formula  symmetry  theory  calculated smallest valence-to-conduction band gap at the same k-point [eV]  measured
copper aluminum ditelluride (CuAlTe2)  Pm  HISS  1.873  CuAlTe2 (I-42d): band gap = 2.06 eV